* HfGe2TiO8 (C2/m), (010) plane strained biaxially by +2%: HSE06 calculated energy gap 3.07 eV
* LaAs (Fm-3m), on the lattice of LaSb: PBE (remark: doubtful: the gap is so narrow that the bands may be crossed or inverted) calculated energy gap 0.13 eV
* ScSn2 (I41/amd): revPBE calculated energy gap 0.00 eV
* Co3S4 (Fd-3m), +3.6% shear strain between [110] and [001]: r2SCAN calculated energy gap 0.00 eV
* BaNiSTe (Pmm2), at 2 GPa: PBE calculated energy gap 0.00 eV
* HfZrSiGeO8 (I-4m2): r2SCAN calculated energy gap 5.63 eV
* Pb2HfTiO6 (P4/mmm): HSE06 calculated energy gap 2.85 eV
* Mo2CrN3 (R32): r2SCAN calculated energy gap 0.00 eV
* ZrSnS2Se2, sheet, in-plane εxx = εyy = -1.5%: HSE06 calculated energy gap 0.33 eV
* sodium metaphosphate (R3m), at the lattice parameters of AgPO3: GW (G₀W₀@PBEsol) calculated energy gap 5.66 eV
* AgInTe2 (I-42d): HSE06 calculated energy gap 0.85 eV; vs measured: band gap = 1.04 eV
* AlBN2 (Pmmn): LDA calculated energy gap 3.29 eV
* Zn2HfSnO6 (R3), +1% [11-20] uniaxial strain, lateral dimensions fixed: LDA calculated energy gap 2.58 eV
* SnBiScSe4, sheet: HSE03 calculated energy gap 1.16 eV
* MgZnO2 (P3m1): PBEsol calculated energy gap 2.21 eV; vs measured: Mg0.5Zn0.5O (alloy): band gap = 4.5 eV (film, metastable solid solution)
* W2MoGe3Si3 (I4mm), +2% equibiaxial strain in (001), other strain components zero: r2SCAN calculated energy gap 0.00 eV